{"compound": "Na₂ScO₆Br", "space_group": "R3̄", "system": "on the lattice of Na2ScO6I", "method": "SOGGA", "lowest zone-centre optic mode frequency (negative when imaginary) [cm^-1]": 79.65}
{"compound": "PdO₂", "space_group": "P3̄m1", "method": "HSE06+D3(BJ)", "theoretical E_gap [eV]": 2.43}
{"compound": "Ir₃Pt", "space_group": "P4/mmm", "method": "vdW-DF-C09", "density of electronic states g(E) within roughly 0.2 eV on either side of the Fermi level [states/eV per atom]": 1.026, "average Fermi velocity [10⁵ m/s]": 5.032}
{"compound": "kawazulite (Bi₂Te₂Se)", "method": "PET-OMat-S+D3(BJ) (machine-learned potential)", "remark": "without LO-TO splitting", "highest phonon wavenumber at q = 0 (without LO–TO splitting) [cm^-1]": 152, "lab value": "highest zone-centre phonon 154.6 cm⁻¹ (ordered tetradymite, quintuple layers Te-Bi-Se-Bi-Te, single crystal, 10 K, Raman scattering)"}
{"compound": "Mg₅CdO₆", "space_group": "P2/m", "method": "PET-OMat-S (machine-learned potential)", "volume per atom [Å³/atom]": 10.4}
{"compound": "MnCo", "space_group": "Pmma", "system": "+0.5% biaxial strain in the (001) plane", "method": "MEAM (force field)", "lowest zone-centre optic mode frequency (negative when imaginary) [cm^-1]": 124.9}
{"compound": "PbCd₂ZnSe₄", "space_group": "Pm", "method": "B1WC", "theoretical minimum direct band gap [eV]": 2.039}
{"compound": "ordered Cd₀.₂Hg₀.₈Se", "space_group": "I4̄", "method": "MACE-MPA-0 (machine-learned potential)", "bulk elastic modulus [GPa]": 39}
{"compound": "Pt", "method": "optB86b-vdW", "volume per atom [Å³/atom]": 15.4, "lab value": "volume 15.09 Å³/atom (diffraction)"}
{"compound": "ordered In₀.₂₅Ga₀.₂₅Al₀.₅Sb", "space_group": "P4̄m2", "method": "WC", "remark": "doubtful: it includes the strain energy of another functional's geometry", "E_f [eV atom⁻¹]": -0.11}
{"compound": "RbLaSe₂", "space_group": "R3̄m", "method": "DFT-PBEsol", "bulk elastic modulus [GPa]": 35}
{"compound": "ScBi3Se2Te4", "space_group": "Pm", "method": "mBJ", "average electron effective mass [m_0]": 0.28}
{"compound": "ordered Mo₀.₇₅W₀.₂₅Te₂", "space_group": "P6̄m2", "method": "r2SCAN+rVV10", "volume per atom [Å³/atom]": 28.3}
{"compound": "CuPbSeTe", "space_group": "Amm2", "method": "rVV10", "volume per atom [Å³/atom]": 26.9}
{"compound": "gamma-TaNO", "method": "DD-RSH-CAM", "theoretical minimum direct band gap [eV]": 4.059, "lab value": "smallest direct gap 2.59 eV (powder, optical)"}
{"compound": "Ba₄CdTe₅", "space_group": "I4/mmm", "method": "DFT-r2SCAN", "E_f [eV atom⁻¹]": -1.69}